Simulation summary

Compound; Symmetry; Case; Functional; Remark; Result; experiment
Zn₄SbP₃Cl₄; #8; -; GAM; -; directional harmonic mean hole mass ⟨1/mh*⟩⁻¹ 0.455 mₑ; -
In4GaB2As7; Imm2; -; MACE-MPA-0 (machine-learned potential); -; min. optical phonon freq. at Γ (imag. as negative) 37.61 cm^-1; -
Ce₂NOCl; #156; -; PBEsol; -; B0 74 GPa; -
Nb₄Ta₃Mo₂; #164; at 2 GPa; r2SCAN+SOC; doubtful; DOS within ~0.2 eV of EF 0.993 states/eV per atom; -
Hf₂MnRu₃; #166; -; r2SCAN; -; "density 12.40 g/cm3; average nearest-neighbor distance 2.657 angstrom; cell parameter a 5.237 angstrom; cell parameter along the c axis 12.10 angstrom; Ru-site bond length averaged over the 6 nearest neighbours 2.586 angstrom"; -
NbSn2S6; C2/m; -1.5% uniaxial strain along [001]; LDA; -; DOS within ~0.2 eV of EF 0.231 states/eV per atom; -
Ca₂LaBiO₆; #148; -; r2SCAN; doubtful; me* 0.94 mₑ; -
Cd2HfTiO6; R3; -3% uniaxial strain along [0001]; HSE06; -; cell volume per atom 12 Å³/atom; -
C₄H₄Br₂HgN₂; #15; -; MACE-MPA-0+D3(BJ) (machine-learned potential); doubtful: it relaxed to a cell whose proportions differ from the given one's by over 8%; cell volume per atom 16 Å³/atom; volume = 14.99 Å³/atom (293 K, diffraction)
SnSTe; #24; -; r2SCAN; -; "cell parameter a 6.063 angstrom; lattice constant b 6.606 angstrom; cell parameter along the c axis 10.54 angstrom; density 4.379 g/cm3; average nearest-neighbor distance 2.540 angstrom"; -
Pt2Si3; P63/mmc; at 12 GPa; HSE06; -; calculated energy gap 0.0 eV; -
ZrMo₃; #225; -; SCAN; -; cell volume per atom 17 Å³/atom; -
CdO; Fm-3m; +1% biaxial strain in the (110) plane; r2SCAN-L; -; calculated energy gap 0.0 eV; unstrained CdO (Fm-3m): optical gap = 2.5 eV (direct)
CuPt-ordered Ga₂PAs; #160; -; GW (G0W0@PBE); -; calculated energy gap 1.8 eV; Ga2PAs (alloy, F-43m): band gap = 2.0 eV (300 K)
TiSi2O6; C2; -; PBE0; -; calculated min. direct gap 6.990 eV; -
C₁₃H₁₂N₂O₂; #2; at 2 GPa; r2SCAN+D3(BJ); -; cell volume per atom 8 Å³/atom; C13H12N2O2 (P-1) at ambient pressure: volume = 10.06 Å³/atom (298 K, diffraction)